First-principles data

Formula, Space group, Case, measured, Method, Remark, Result
MnFeAl₄, P4/mmm, no spin, -, DFT (r2SCAN), -, volume per atom 12.7 Å³/atom
Th₃B₂N₃, Cmmm, -, -, the RPA on the volume (on r²SCAN's orbitals), -, RPA equilibrium volume 14.39 Å³/atom
cubic Laves phase ThIr₂, -, -, "formation enthalpy = -234 kJ/mol (give or take 0.035, by high-temperature direct synthesis calorimetry)", the RPA on formation and cohesion (on r²SCAN's orbitals), -, RPA formation energy -0.75 eV/atom
Ti₂Co₃Pt₃, Pmmm, -, -, DFT (r2SCAN), -, volume per atom 13.4 Å³/atom
AgVCl5, C2/c, -, -, hybrid DFT (HSE06), the magnetic order is undecided, maximum on-site magnetic moment 0.86 μ_B; saturation magnetisation μ_0M_s 0.04 T
Sb₂TeI, R-3m, -, -, r²SCAN+rVV10, -, volume per atom 35.2 Å³/atom
high-temperature clinoenstatite (MgSiO₃), -, -, "MgSiO3 (enstatite, Pbca): band gap = 8.8 eV (300 K, normal-incidence specular reflectance)", hybrid DFT (HSE06), -, theoretical minimum direct band gap 6.73 eV
AlSiTe₃, P-31m, -, -, r²SCAN+rVV10, -, volume per atom 29.2 Å³/atom